{"compound": "CSiO4", "space_group": "F-43m", "method": "DFT-PBE", "calculated E_g^dir [eV]": 5.789}
{"compound": "trigonal Ge₉Si₃Sn₄", "space_group": "P3m1", "method": "PET-MAD-S 1.6 (machine-learned potential)", "lowest zone-centre optic mode frequency (negative when imaginary) [cm^-1]": 24.25}
{"compound": "rhombohedral Fe₃In₂", "space_group": "R3̄m", "method": "DFT-r2SCAN", "magnetic moment per atom [μB/atom]": 1.40}
{"compound": "La2NCl3", "space_group": "Ibam", "system": "+1% biaxial strain in the (001) plane", "method": "DFT-PBE", "strain energy [meV/atom]": 1.350, "mean in-plane stress σ_∥ (positive = tensile) [GPa]": 0.839}
{"compound": "Ge3Si3N8", "space_group": "Pm", "system": "+0.75% uniaxial strain along [100]", "method": "PET-OMAD-S+D3(BJ) (machine-learned potential)", "V/N [Å³/atom]": 11.3}
{"compound": "monoclinic GeO₈Sn₃", "space_group": "P2", "system": "[010] axis strained uniaxially by -1%", "method": "DFT-PBE", "calculated E_g^dir [eV]": 0.568}
{"compound": "orthorhombic AsGa₃P₂", "space_group": "Imm2", "system": "[001] axis strained uniaxially by +2.4%", "method": "DFT-r2SCAN", "V/N [Å³/atom]": 21.5}
{"compound": "cubic Mg₂O₆TiZr", "space_group": "Fm3̄m", "method": "MACE-MPA-0 (machine-learned potential)", "V/N [Å³/atom]": 12.7}
{"compound": "tetragonal BaHfO₆SrZr", "space_group": "P4/nmm", "system": "applied [001]–[110] shear of +3%", "method": "DFT-PBEsol", "m_e* [mₑ]": 0.48}
{"compound": "BaSrSb4O12", "space_group": "P2/m", "system": "+2.25% uniaxial strain along [100]", "method": "MACE-MPA-0 (machine-learned potential)", "V/N [Å³/atom]": 15.9}
{"compound": "Ba2ScTaO6", "space_group": "P4/mmm", "system": "on the lattice of Ba2AlTaO6", "method": "DFT-PBE", "lowest zone-centre optic mode frequency (negative when imaginary) [cm^-1]": 71.04}
{"compound": "hexagonal CaNi₅", "space_group": "P6/mmm", "method": "DFT-PBEsol", "formation energy per atom [eV/atom]": -0.08}
{"compound": "Pb2SnTiO6", "space_group": "Pmm2", "method": "CHGNet 0.3.0 (machine-learned potential)", "V/N [Å³/atom]": 15.2}
{"compound": "trigonal Co₁₀NiPd", "space_group": "P3m1", "method": "DFT-PBE", "formation energy per atom [eV/atom]": 0.04}
{"compound": "K3ClBr2", "space_group": "P-6m2", "method": "DFT-PBEsol", "V/N [Å³/atom]": 33.6}
{"compound": "hexagonal Cl₃CsMg", "system": "ε_biax = -2.4% in the (0001) plane", "method": "HSE06@PBE", "calculated E_g^dir [eV]": 6.586, "experimental value": "unstrained Cl3CsMg (P63/mmc): band gap 8.5 eV"}
{"compound": "Pt3Ni3Al2", "space_group": "Pmmm", "system": "+2.4% biaxial strain in the (001) plane", "method": "EAM (force field)", "strain energy [meV/atom]": 6.662, "mean in-plane stress σ_∥ (positive = tensile) [GPa]": 3.209}
{"compound": "trigonal Al₂Ga₃InN₆", "space_group": "P3m1", "system": "ε_biax = +1.5% in the (0001) plane", "method": "DFT-PBE", "hole effective mass m_h* harmonically averaged over directions [mₑ]": 0.705, "strain energy [meV/atom]": 5.823, "mean in-plane stress σ_∥ (positive = tensile) [GPa]": 5.153}
{"compound": "orthorhombic NbSi₄Ti₂Zr", "space_group": "Pmm2", "method": "DFT-r2SCAN", "mean density of states in a window of roughly ±0.2 eV centred on E_F [states/eV per atom]": 0.537}
{"compound": "orthorhombic MgO₃Zn₂", "space_group": "Cmc2₁", "method": "HSE06@PBE", "calculated electronic band gap [eV]": 3.23, "experimental value": "MgO3Zn2 (alloy, P63mc): band gap 3.99 eV (film, optical transmission)"}
{"compound": "Y10Ge3Si3", "space_group": "P-62m", "system": "-2.25% uniaxial strain along [0001]", "method": "DFT-PBEsol", "remark": "doubtful: the average over energy may be far from the value at the Fermi level itself, and can even change the other way", "mean density of states in a window of roughly ±0.4 eV centred on E_F [states/eV per atom]": 0.681}
{"compound": "Na2CO3", "space_group": "C2/m", "system": "+0.75% biaxial strain in the (001) plane", "method": "DFT-PBEsol", "strain energy [meV/atom]": 0.457, "mean in-plane stress σ_∥ (positive = tensile) [GPa]": 0.836}
{"compound": "monoclinic In₂P₃", "space_group": "C2/m", "method": "DFT-PBEsol", "V/N [Å³/atom]": 22.6}
{"compound": "orthorhombic AsHV", "space_group": "Immm", "system": "using the VAsF cell parameters", "method": "DFT-PBEsol", "average nearest-neighbor distance [Å]": 2.146, "average distance from the H site to its 3 nearest neighbors [Å]": 2.010}